Simulation summary

AM05 gives cubic SrTiO3 (Pm-3m) (remark: doubtful) a hole mass (harmonic mean over directions) of 1.121 m_e.
GGA-PBEsol predicts that L10 PtFe (P4/mmm) (-3% biaxial strain in the (110) plane) (remark: not the ground state) has a density of states within about 0.4 eV of the Fermi level of 1.074 states/eV per atom, a largest spin moment on one atom of 2.766 μB, an energy relative to the unstrained cell of 25.76 meV/atom and a mean in-plane stress, positive in tension of -11.01 GPa. In experiments on PtFe (P4/mmm), the ordered moment is 2.8 μB (for Fe, by neutron diffraction, on a bulk sample).